First-principles data

[OFR2] Bi2O2Se in I4/mmm, uniaxial strain ε = -1.5% along [100]: harmonic mean of the directional hole effective masses = 0.506 mₑ; vs experiment: unstrained Bi2O2Se (I4/mmm): hole mass = 0.3 m_e (single crystal, transverse, ARPES)
[PBEsol] Mg2ZrTiO6 in R3, -1.2% biaxial strain parallel to (11-20) (remark: doubtful): harmonic mean of the directional hole effective masses = 2.599 mₑ